First-principles data

PBEsol run on cubic TaW3 (Fm-3m), (110) surface, 4.5 Å thick layer finished: calculated energy band gap = 0.0 eV
LDA run on orthorhombic Ca2Si, V(Ca) (q = 0) (3-fold site), calculated in a cell of 24 atoms (remark: doubtful: the moment doesn't fit the electron count, so bands are partly filled on this k-mesh) finished: total spin magnetic moment of the cell = 0.926 μB, highest spin moment of any atom = 0.194 μB
SCAN run on GaAlN2 (P3m1), (11-20) surface, 9.4 Å film (remark: doubtful: it includes the strain energy of another functional's geometry) finished: surface energy per unit area = 2.2 J m-2
PET-OMat-S (machine-learned potential) run on rutile SnO2, (001) surface, 8.0 Å thick layer finished: surface energy per unit area = 1.9 J m-2
PBE run on trigonal RhRu2 (P-3m1), (10-10) surface, 11.7 Å thick layer finished: surface energy per unit area = 2.8 J m-2
HSE06 run on trigonal ordered Mg0.5Zn0.5O (P3m1) finished: calculated energy band gap = 3.4 eV [lab value: Mg0.5Zn0.5O (alloy, P63mc): band gap = 4.5 eV (film)]
r2SCAN run on LuFeAlO4 (Cm) finished: magnetization M = 0.6 μB/atom
PBE+D3(BJ) run on trigonal NbMoSe4 (P-3m1) finished: cell length a = 3.348 Å, length of lattice vector c = 25.25 Å
HSE06@PBE run on monoclinic SrCaZn4P4 (C2/m), (010) surface, 8.0 Å thick layer finished: conduction band minimum below the vacuum level = 2.5 eV
PBE run on chalcopyrite CdSiAs2 (I-42d), Cu substituting for Cd, 1 in 8 finished: substitutional energy = 0.8 eV
PBE run on tetragonal BaSrInTaO6 (I4/mmm) (remark: doubtful: the cell and its end members may not have kept one structure) finished: mixing energy relative to Ba2InTaO6 and Sr2InTaO6 in the P4/mmm structure = 3.106 meV/atom
PBE run on mohite (Cu2SnS3), (010) surface, 5.7 Å thick layer finished: calculated energy band gap = 0.0 eV